Computed values

revPBE+D3(BJ) predicts that sphalerite zinc telluride (-3.6% (001) biaxial strain) has a directionally averaged hole effective mass (harmonic mean) of 0.201 m_e, a strain energy Es of 14.92 meV per atom and an average in-plane stress (tensile positive) of -2.502 GPa. Measurements on unstrained ZnTe (F-43m) find a hole mass of 0.6 m_e (300 K).

PET-MAD-S 1.6 (machine-learned potential) gives lithium borocarbide (space group P6_3/mmc) (pressurized to 6 GPa) a frequency of the lowest Γ-point optical mode (negative values denote imaginary frequencies) of 187.1 1/cm, an average κL at 300 K of 88.66 W m-1 K-1, an in-plane (⊥ c) lattice thermal conductivity at 300 K of 122.0 W m-1 K-1, a lattice thermal conductivity κL along c at 300 K of 21.92 W m-1 K-1 and a directionally averaged lattice thermal conductivity at 300 K without isotope scattering of 104.4 W m-1 K-1.

PBEsol predicts that WZrC (space group P3m1) has a frequency of the lowest Γ-point optical mode (negative values denote imaginary frequencies) of 132.4 1/cm.

MACE-MPA-0 (machine-learned potential) gives cubic trivanadium silicide a ΔHf of -0.5 eV atom⁻¹. As measured, V3Si (Pm-3n) has a formation enthalpy of -0.39028 eV/atom (298 K).

r2SCAN predicts that AuCd (space group P63/mmc) (remark: without LO-TO splitting) has a highest-frequency Γ mode without LO–TO splitting of 167 1/cm.

PBE+D4 gives zinc gallium selenide (space group I-4) (same cell size and shape as ZnGa2S4) a calculated smallest direct gap of 1.729 eV. When unstrained ZnGa2Se4 (defect chalcopyrite, I-4) is measured, the band gap is 2.2 eV (298 K, approximate).

PET-OMAD-S (machine-learned potential) predicts that MgCdSe2 (space group P3m1) has a compression modulus of 47 GPa.

PET-OMAD-S (machine-learned potential) predicts that B2 AgMg has a ν_VRH of 0.322, an isotropic aggregate VP of 4.074 km/s, a polycrystalline transverse sound velocity of 2.089 km/s and a Debye temperature from elastic wave velocities of 267.6 K.

HSE06@PBE gives AlB2N2P (space group I-4m2) (+2.4% (001) biaxial strain) a calculated smallest direct gap of 2.264 eV.

PET-OMat-S (machine-learned potential) predicts that Ru3Al (space group Immm) has a ΔHf of -0.1 eV atom⁻¹.

PBEsol gives AgRbCl2 (space group P4/mmm) a compression modulus of 28 GPa.

LDA gives NaCl-type calcium selenide a me* of 0.37 m_e.

PBE gives Bi2Mg2Ca (space group P-3m1) an atomic volume of 31 Å3/atom. As measured, it has a volume of 29.57 Å³/atom (173 K, diffraction).

PET-OMat-S (machine-learned potential) predicts that Mo2Zr Laves phase has an atomic volume of 18 Å3/atom. Experiment gives Mo2Zr (Fd-3m) a volume of 18.15 Å³/atom (diffraction).

LDA predicts that defect chalcopyrite cadmium gallium telluride (space group I-4) has a calculated bandgap energy of 1.0 eV.

r2SCAN gives fluorite-type Ga2Au (uniaxially strained by +2.4% along [001], zero transverse strain) a frequency of the lowest Γ-point optical mode (negative values denote imaginary frequencies) of 125.0 1/cm.